| Crystal | Symmetry | Case | measured | Functional | Remark | Result |
|---|---|---|---|---|---|---|
| TaBiSr₂O₆ | P4/mmm | - | - | SevenNet-0 (machine-learned potential) | - | heat of formation -2.35 eV atom⁻¹ |
| L21 GaMnNi₂ | - | - | saturation moment per atom 1.04 μB | DFT (PBE) | - | magnetic moment 1.03 μ_B/atom |
| Ge2Sb2S5 | Cm | -0.8% uniaxial strain along [001] | - | DFT (PBEsol) | - | cell volume per atom 22.3 Å³/atom |
| InSc₂YN₄ | P2/m | +3.6% biaxial strain in the (001) plane, other dimensions held | - | HSE06 hybrid DFT | - | calculated lowest direct bandgap 1.833 eV |
| PdCoGe₂ | Pmn2₁ | -1.5% uniaxial strain along [100] | - | DFT-LDA | - | cell volume per atom 14.0 Å³/atom |
| W4VN5 | I4/m | at 3 GPa | - | DFT (PBE) | doubtful | electronic density of states near the Fermi level (within about 0.2 eV) 0.525 states/eV per atom; maximum local spin moment 1.644 μB |
| CuLiBr₂ | P4̄m2 | - | - | PBE+D3(BJ) | - | heat of formation -1.00 eV atom⁻¹ |
| Hf2ZrTiSe8 | I-42m | - | - | DFT (PBE) | - | cell volume per atom 23.9 Å³/atom |
| AlIn₃P₃As | P3m1 | +1.5% uniaxial strain along [0001] | - | r2SCAN meta-GGA | - | calculated lowest direct bandgap 0.909 eV |
| WSe3 | P6/mmm | - | - | DFT (PBE) | - | electronic density of states near the Fermi level (within about 0.4 eV) 0.745 states/eV per atom; Voigt–Reuss–Hill shear modulus 30.09 GPa; Young's modulus E in the Hill approximation 76.80 GPa; single-crystal elastic constant C11 118.2 GPa; single-crystal elastic constant C12 29.99 GPa; single-crystal elastic constant C13 17.10 GPa |
| TiSrO₃ | Amm2 | at 4.5 GPa | TiSrO3 (Pm-3m) at ambient pressure: volume 11.91 Å³/atom (diffraction) | DFT (PBE) | - | cell volume per atom 11.9 Å³/atom |
| AuAgBr₂ | P3m1 | - | - | PBE0@PBE | - | calculated lowest direct bandgap 1.967 eV |
| Bi2S3 | R-3m | -0.75% biaxial strain in the (0001) plane | - | PET-MAD-S 1.6+D3(BJ) (machine-learned potential) | - | E_strain 0.865 meV/atom; average of the two in-plane principal stresses (tension taken as positive) -0.705 GPa |
| ordered Sn₀.₅Ge₀.₅ | P6₃mc | -2.4% uniaxial strain along [0001] | - | MACE-MPA-0 (machine-learned potential) | - | E_strain 5.322 meV/atom; uniaxial stress (tension positive) -2.536 GPa |
| Cd₇S₂Se₅ | R3m | - | - | DFT (PBE) | - | heat of formation -0.62 eV atom⁻¹ |
| CaBrCl | P2/m | -1.2% biaxial strain in the (001) plane | - | HSE06 hybrid DFT | - | calculated lowest direct bandgap 6.233 eV |